DFT results

Task: estimate the r²SCAN result for Pb5SnTe6 [P-3m1] (remark: without LO-TO splitting).
Answer: highest phonon wavenumber at q = 0 (without LO–TO splitting) 126 1/cm

Q: What does GFN1-xTB (tight binding) give for NbS2 [R-3m]?
A: The min. optical phonon freq. at Γ (imag. as negative) is 158.4 1/cm.

Q: What does r2SCAN+D3(BJ) give for In3GaTe2SeS [Cm] (remark: without LO-TO splitting)?
A: The highest phonon wavenumber at q = 0 (without LO–TO splitting) is 287 1/cm.

Task: estimate the r²SCAN result for ordered Ba0.5Ca0.5As [P-6m2] ([1-100] axis strained uniaxially by -2%).
Answer: min. optical phonon freq. at Γ (imag. as negative) 99.27 1/cm

Q: What does GGA-PBEsol give for β-ZrSi [Cmcm] ([010] axis strained uniaxially by +1.2%)?
A: The cell volume per atom is 17.4 Å^3/atom.
In the lab, unstrained ZrSi (Cmcm) shows a volume of 17.49 Å³/atom (diffraction).

Task: estimate the r²SCAN result for PtNiCuAl3 [P3m1].
Answer: basal-plane resistivity due to electron-phonon scattering at 300 K 8.248 μΩ-cm, ρph(300 K) along c 12.59 μΩ-cm, total EPC strength λ 0.309 and electronic MFP λe (T = 300 K) 16.73 nm

Q: What does rVV10 give for ordered ZrSe1.5Te0.5 [P-6m2]?
A: The cell volume per atom is 27.3 Å^3/atom.

Q: What does HSE06 give for CaPt3P [P4mm]?
A: The E_form is -1.00 eV per atom.

Q: What does rev-vdW-DF2 give for Y2ZrP3 [I4/mmm] (+1% isotropic strain within the (001) plane)?
A: The computed band-gap energy is 0.00 eV.

Task: estimate the GGA-PBEsol result for Lu2Rh3Ge [R-3m].
Answer: mean density of states in a window of roughly ±0.2 eV centred on EF 0.567 states/eV per atom, G_Hill 65.92 GPa, Young's modulus E in the Hill approximation 174.3 GPa, single-crystal elastic constant C11 274.6 GPa, single-crystal elastic constant C12 85.05 GPa and single-crystal elastic constant C13 114.2 GPa

Task: estimate the PET-OMAD-S (machine-learned potential) result for L12 NbAl3 (remark: without LO-TO splitting).
Answer: highest phonon wavenumber at q = 0 (without LO–TO splitting) 321 1/cm

Q: What does r²SCAN give for CsRbCaI4 [I4mm] (remark: without LO-TO splitting)?
A: The highest phonon wavenumber at q = 0 (without LO–TO splitting) is 190 1/cm.